DFT results

crystal & symmetry & experimental value & theory & atomic volume [Å³ per atom] \\
\hline
BaH$_{2}$ & Pnma & volume 18.54 Å³/atom (diffraction) & HSE06+D3 & 17 \\
half-Heusler SnIrMn & - & volume 19.69 Å³/atom (diffraction) & DFT (PBE) & 19 \\
NdPO4 & P21/c & volume 12.14 Å³/atom (diffraction) & r2SCAN meta-GGA & 12 \\
W$_{2}$BiEuO$_{9}$ & Pnma & volume 13.99 Å³/atom (293 K, diffraction) & revPBE & 15 \\